Calculated properties

With BLYP, we obtain for BaMn₂P₂ (space group I4/mmm, no. 139) a calculated least direct gap of 0.13 eV. Experimentally, TlI (Pm-3m) has a zone-centre TO phonon of 52 cm⁻¹ (CsCl type). With revTPSS, we obtain for CsCl-type thallous iodide a TO phonon at Γ of 36.1 cm⁻¹. With r²SCAN+rVV10, we obtain for calomel (dimercury dichloride) a highest phonon at Γ with LO-TO splitting of 275 cm⁻¹. With HSE06+D3, we obtain for monoclinic KLuW (remark: the highest polar mode's) a TO phonon at Γ of 961 cm⁻¹. Calculations on β-manganese monosulfide with r²SCAN+D4 (remark: with HSE06's ε∞) yield a highest phonon at Γ with LO-TO splitting of 354 cm⁻¹ and a LO phonon at Γ of 354 cm⁻¹. In the lab, SrCN2 (R-3m) shows a = 3.973, c = 15.028 Å (293 K, diffraction). With HSEsol, we obtain for β-strontium carbodiimide (space group R3̄m, no. 166) a lattice constant a of 3.939 Å and a lattice constant c of 14.973 Å. With vdW-DF-cx, we obtain for NiSO₄ (nickel sulphate) (space group Cmcm, no. 63) (remark: in its own antiferromagnetic order) a magnetic moment of 0.00 μB/atom. With BEEF-vdW, we obtain for defect stannite HgIn₂Te₄ a formation energy of -0.26 eV/atom.